DFT results

- NiC (Cmcm, No. 63): r²SCAN theoretical band gap 0.00 eV
- Zn2MgCaO2S2 (P3m1, No. 156), 1/1 superlattice: sX-LDA theoretical band gap 2.69 eV
- SnGa2Al2Ca2Ge (Cmmm, No. 65), 1/1 superlattice: HSEsol theoretical band gap 0.00 eV
- V2Co2Se3S3 (P-1, No. 2), 2/2 superlattice: r²SCAN theoretical band gap 0.00 eV
- Ta6GaPt (Pm-3): GGA-PBEsol theoretical band gap 0.00 eV
- HfTaTeSSe2 (Pm), 1 + 1 superlattice: vdW-DF3-opt1 theoretical band gap 0.00 eV
- V2MoTaC2 (Pm, No. 6): r²SCAN+rVV10 theoretical band gap 0.00 eV
- Si4N4SO (Cm): GW (G0W0 from HSE06) theoretical band gap 7.01 eV
- Sn2SeS (Pm, No. 6), 1/1 superlattice: evGW0@r²SCAN theoretical band gap 0.62 eV
- Pb2Tl2KCs (P4mm, No. 99): HSE theoretical band gap 0.00 eV
- Zn2PbBaSb2F2 (P21/m, No. 11), 2/2 superlattice: r²SCAN theoretical band gap 0.21 eV
- Zr2Sn2S4Se3Te (P3m1), 2 + 2 superlattice: HSE06+D3(BJ) theoretical band gap 0.00 eV
- CoTiB3 (Cmcm, No. 63): HISS theoretical band gap 0.00 eV
- HgAuCsTe2 (Cmme, No. 67): vdW-DF3-opt2 theoretical band gap 0.80 eV
- CuLiSr2P2 (Pmm2, No. 25), 1/1 superlattice: rMS-RPBEl theoretical band gap 0.00 eV
- GaPd2CaSr (C2, No. 5), 1/1 superlattice: r²SCAN theoretical band gap 0.00 eV
- InAu4La (F-43m, No. 216): HSE theoretical band gap 0.00 eV
- Cu3C (R-3c, No. 167): GGA-PBEsol theoretical band gap 0.00 eV
- WTaS4 (R3m, No. 160), 1/1 superlattice: optB88-vdW theoretical band gap 0.00 eV
- Al10IrCu (Pmmm, No. 47), 1/1 superlattice: HSE theoretical band gap 0.00 eV
- CuLiSrO2 (Imma, No. 74), 1/1 superlattice: HSE (remark: doubtful: two programs disagree under PBEsol) theoretical band gap 3.43 eV
- BeMgCa2Sb2H2 (P3m1, No. 156), 1/1 superlattice: HSE theoretical band gap 1.55 eV
- CdZnSe2 (R3m, No. 160), 1/1 superlattice: GGA-PBEsol theoretical band gap 0.62 eV [experiment: CdZnSe2 (alloy, F-43m): band gap = 2.1 eV (experimental value quoted from Adachi's 2009 compilation)]
- WC2 (R-3m): HISS theoretical band gap 0.00 eV
- Pd6CoZn (P-6m2, No. 187), 1/1 superlattice: r²SCAN theoretical band gap 0.00 eV
- ScTiAu2 (Pmm2), 1 + 1 superlattice: HSE theoretical band gap 0.00 eV
- AgKRbP (Ama2, No. 40): PBEsol+D3(BJ) theoretical band gap 1.15 eV
- RuMnAs4 (P2/m, No. 10): HSE theoretical band gap 0.00 eV
- SnBaN2 (I-42d, No. 122): r²SCANh theoretical band gap 2.64 eV
- WMo (P4/mmm, No. 123), 3/3 superlattice: OFR2 theoretical band gap 0.00 eV
- Sc2TeSe (R3m, No. 160): HSE theoretical band gap 0.00 eV
- 2H-CuYO2: HSE theoretical band gap 4.01 eV [experiment: CuYO2 (phase not stated): optical gap = 3.5 eV]